Computed values

We ran HSEsol on VGeO4 [I41md] and found that its largest atomic spin magnetic moment is 1.018 μ_B.
When the rubidium iron fluoride RbFeF6 [R-3m] (parallel magnetic moments) is calculated with r2SCAN, the largest atomic spin magnetic moment is 2.466 μ_B.
When KVSe2O8 [C2/m] is calculated with LDA+U+SOC, the largest atomic spin magnetic moment is 1.836 μ_B and the largest single-atom μ_orb (magnitude) is 0.094 μ_B.
We ran r2SCAN+rVV10 on CaNiO [P42/mmc] (on the lattice of CaNiN) and found that its largest atomic spin magnetic moment is 0.000 μ_B.
When KMnBiCl6 [P312] (spins ferromagnetic) is calculated with BEEF-vdW, the largest atomic spin magnetic moment is 4.485 μ_B.
We ran PBEsol on the yttrium chromium aluminum oxide YCr2AlO6 [R3] (ordered, space group R3, 50% unlike pairs) (remark: not the ground state) and found that its largest atomic spin magnetic moment is 2.549 μ_B and its E − E(R3 order, 100% unlike pairs) is -2.762 meV/atom.
In the lab, unstrained Fe2O3 (hematite, R-3c) shows an ordered moment of 4.9 μB (for Fe, bulk). When Rh2O3(II)-type iron(III) oxide [Pbcn] (uniaxial strain ∥ [100]: +1%, transverse dimensions constant) is calculated with r2SCAN, the largest atomic spin magnetic moment is 4.176 μ_B, the strain-induced change in total energy is 0.758 meV/atom and the σ (uniaxial, tension positive) is 2.923 GPa.
When CaMnF6 [Fm-3m] is calculated with PBEsol, the largest atomic spin magnetic moment is 2.670 μ_B.
We ran LDA on HfFe2O [Cmmm] (spins parallel) and found that its largest atomic spin magnetic moment is 2.461 μ_B.
We ran r2SCAN on InFeTiO5 [P-1] and found that its largest atomic spin magnetic moment is 4.080 μ_B.
When the scandium iron oxide Sc3FeO6 [R-3] is calculated with LDA (remark: not the ground state), the largest atomic spin magnetic moment is 4.124 μ_B.
When OsTlBr6 [R-3m] (+1.5% uniaxial strain along [11-20], other dimensions held) is calculated with HSE06, the largest atomic spin magnetic moment is 2.124 μ_B.
When Pb3Mn3Se5Te [P3m1] is calculated with HSE06, the largest atomic spin magnetic moment is 4.560 μ_B.
When the calcium iridium aluminum oxide Ca2IrAlO6 [C2/m] is calculated with HSEsol, the largest atomic spin magnetic moment is 1.197 μ_B.
When the calcium osmium bismuth oxide Ca2OsBiO6 [R-3] (ε_biax = -3% in the (0001) plane, all other strains zero) is calculated with r2SCAN, the largest atomic spin magnetic moment is 2.118 μ_B, the median of the optical transition energies is 5.057 eV, the strain-induced change in total energy is 32.85 meV/atom and the average in-plane stress (σ_xx + σ_yy)/2 (tensile > 0) is -13.16 GPa.
When NiMoBa2O6 (Fm-3m) is measured, the ordered moment is 2.04 μB (for Ni, neutron powder diffraction). When double perovskite NiMoBa2O6 is calculated with PBEsol+SOC (remark: not the ground state), the largest atomic spin magnetic moment is 1.558 μ_B and the largest single-atom μ_orb (magnitude) is 0.143 μ_B.
We ran HSE06 on the uranium rhenium oxide U3ReO12 [Im-3m] and found that its largest atomic spin magnetic moment is 0.250 μ_B.
When KTlMnSnI6 [R3] is calculated with HSE06, the largest atomic spin magnetic moment is 4.549 μ_B.
We ran r2SCAN on the lead copper tungsten oxide Pb2CuWO6 [C2/m] and found that its largest atomic spin magnetic moment is 0.684 μ_B.
We ran r2SCAN+SOC on the radium molybdenum fluoride RaMoF6 [R-3m] ((11-20) biaxial strain, ε = -1%) and found that its largest atomic spin magnetic moment is 1.703 μ_B and its largest single-atom μ_orb (magnitude) is 0.136 μ_B.
We ran HSE06 on the calcium vanadium fluoride CaVF5 [Immm] (remark: not the ground state) and found that its largest atomic spin magnetic moment is 1.869 μ_B.
We ran PBEsol on Ba2UCrO6 [Fm-3m] and found that its largest atomic spin magnetic moment is 2.630 μ_B.
We ran LDA on Fe2As2N3Br3 [P1] (lattice parameters set to Fe2P2N3Br3 values) and found that its largest atomic spin magnetic moment is 2.992 μ_B.
When HoSb2O4Cl [P4/mmm] is calculated with r2SCAN+SOC, the largest atomic spin magnetic moment is 3.813 μ_B and the largest single-atom μ_orb (magnitude) is 0.977 μ_B.
We ran HSE06 on the zinc lanthanum manganese oxide ZnLa2MnO6 [R-3] and found that its largest atomic spin magnetic moment is 2.732 μ_B.
When C16H24Br4CuN2 [C2] is calculated with r2SCAN, the largest atomic spin magnetic moment is 0.494 μ_B.
We ran HSE06 on the zinc vanadium manganese oxide Zn2V3MnO8 [R-3m] ((0001) biaxial strain, ε = -0.75%) and found that its largest atomic spin magnetic moment is 4.017 μ_B.
When Al2CoTeO8 [Cmmm] is calculated with r2SCAN, the largest atomic spin magnetic moment is 0.647 μ_B.
We ran WC on TlInMnSnI6 [R3] and found that its largest atomic spin magnetic moment is 4.431 μ_B.
When CsPuCO5 [P63/mmc] is calculated with LDA+U, the largest atomic spin magnetic moment is 2.370 μ_B.
We ran OFR2 on cesium hexafluororhenate(IV) (Cs2ReF6) [P-3m1] ((0001) biaxial strain, ε = -1.5%) and found that its largest atomic spin magnetic moment is 2.504 μ_B.
In experiments on unstrained NaMnO2 (C2/m), the ordered moment is 2.92 μB (for Mn). We ran r2SCAN on NaMnO2 [P2/c] (+1.5% uniaxial strain along [001]) and found that its largest atomic spin magnetic moment is 3.622 μ_B.